DFT results

crystal & symmetry & system & method & remark & result & expt. \\
\hline
Sc₅SnTe₅(100) slab & No. 12 & thickness t = 18.4 Å & MACE-MPA-0 (machine-learned potential) & - & surface energy γ 0.9 J/m2 & - \\
Ge₂Si(001) slab & No. 10 & H-passivated thin film, t = 9.7 Å & HSE12s & - & theoretical bandgap energy 1.6 eV & - \\
GaIn₃P₂Sb₂(112̄0) slab & No. 160 & thickness t = 10.8 Å & PET-MAD-S 1.6 (machine-learned potential) & - & surface energy γ 0.5 J/m2 & - \\
CaFeGe₂Mn & No. 119 & - & HSE & - & theoretical bandgap energy 0.0 eV & - \\
Mg3Y3PdGa2 & P31m & neutral Pd-on-Mg antisite, 27-atom cell, from the pure elements & optB88-vdW & doubtful: it includes the strain energy of another functional's geometry & formation energy E_f -0.4 eV & - \\
Al₃CoRhRu & No. 156 & Al-site Fe (next to 6 Al, 3 Co, 2 Rh and 3 Ru), sublattice concentration 1/18 & r²SCAN & doubtful & length of lattice vector a 4.148 Å; unit-cell parameter c 5.100 Å; avg. dopant–NN distance (14 neighbors) 2.701 Å; lattice volume change on a per-atom basis 0.439 % & - \\
IrPt₂ & - & (101̄0) surface slab, slab thickness ca. 12 Å, Miller indices {211} in the underlying cubic lattice, Ni substitution at the outermost Pt positions & LDA & - & net magnetization 0.2 μB/atom & - \\
InGa4AlSb6 & Pm & neutral Ga-on-Sb antisite (site 5 of 6), 24-atom cell & HSE & - & theoretical width of the largest electronic gap close to EF 0.503 eV; theoretical ε(lowest unoccupied) − ε(highest occupied) 0.000 eV & - \\
Pt₃Rh₅(110) slab & No. 123 & thickness t = 7.7 Å & optB88-vdW & doubtful: it includes the strain energy of another functional's geometry & surface energy γ 2.4 J/m2 & - \\
Cs₄HgP₂(112̄0) slab & No. 166 & thickness t = 12.2 Å & GGA-PBEsol & - & surface energy γ 0.2 J/m2 & - \\
MgO₃V & No. 63 & - & r²SCAN & - & atomic volume 14 Å³/atom & MgO3V (Cmmm): volume = 13.88 Å³/atom (diffraction) \\
Pt₂RuSc₃ & - & (101̄0) surface slab, slab thickness ca. 12 Å, Miller indices {211} in the underlying cubic lattice, Pd substitution at the outermost Pt positions & rVV10 & - & vacuum work function 3.7 eV & - \\
Ga5AlN3As3 & P31m & - & HSE & - & electronic DOS in a window of about ±0.4 eV centered on the Fermi energy 0.079 states/eV per atom & - \\
Co₃Ir₃W₂ & No. 38 & Ir-site Pt (site 1 of 2), sublattice concentration 1/12 & r²SCAN & - & length of lattice vector a 4.293 Å; unit cell dimension b 5.391 Å; unit-cell parameter c 9.170 Å; avg. dopant–NN distance (12 neighbors) 2.679 Å; lattice volume change on a per-atom basis 0.354 % & - \\
Al₃GaIn₂P₆ & No. 156 & In-site Hf (site 1 of 2), sublattice concentration 1/6 & r²SCAN & - & length of lattice vector a 3.955 Å; unit-cell parameter c 19.61 Å; avg. dopant–NN distance (4 neighbors) 2.479 Å; lattice volume change on a per-atom basis 0.237 % & - \\
Zn3SSe2 & Cc & As substituting for S, 1 in 6 & GGA-PBEsol & - & theoretical width of the largest electronic gap close to EF 1.215 eV; theoretical ε(lowest unoccupied) − ε(highest occupied) 0.000 eV & - \\
AlCu₂GaSc₄ & No. 166 & Al-site Zn, sublattice concentration 1/4 & r²SCAN+SOC & - & electronic DOS in a window of about ±0.4 eV centered on the Fermi energy 0.654 states/eV per atom & - \\
Br₃FrRb₂(101̄0) slab & No. 164 & thickness t = 8.6 Å & SG4 & doubtful: it includes the strain energy of another functional's geometry & surface energy γ 0.2 J/m2 & - \\
AlAsGa₂Te₃(010) slab & No. 8 & thickness t = 8.2 Å & r²SCAN & - & theoretical lowest direct band-gap energy E_dir 1.479 eV & - \\
AlCoCu₆(112̄0) slab & No. 166 & thickness t = 4.0 Å & PBEsol+DMFT & - & long-time d-shell moment in the paramagnet (maximum over sites) 1.328 μ_B; maximum equal-time d-shell moment 1.718 μ_B; quasiparticle mass enhancement 1/Z 3.167 & - \\
AuPd₆Zn₂(001) slab & No. 69 & thickness t = 12.0 Å & HSEsol & - & vacuum work function 5.0 eV & - \\
Al₄NiZn(110) slab & No. 141 & thickness t = 6.1 Å & HSE & - & electronic DOS in a window of about ±0.2 eV centered on the Fermi energy 0.374 states/eV per atom & - \\
FeN2 & Pnnm & (010) surface, 6.8 Å film & GGA-PBEsol & - & vacuum work function 4.2 eV & - \\
BCo₄La & No. 191 & La-site Zr (18-fold site), sublattice concentration 1/6 & r²SCAN & - & electronic DOS in a window of about ±0.4 eV centered on the Fermi energy 0.769 states/eV per atom; spin polarization near EF -49.54 %; cell spin magnetic moment 24.23 μ_B; largest on-site spin moment 1.919 μ_B & - \\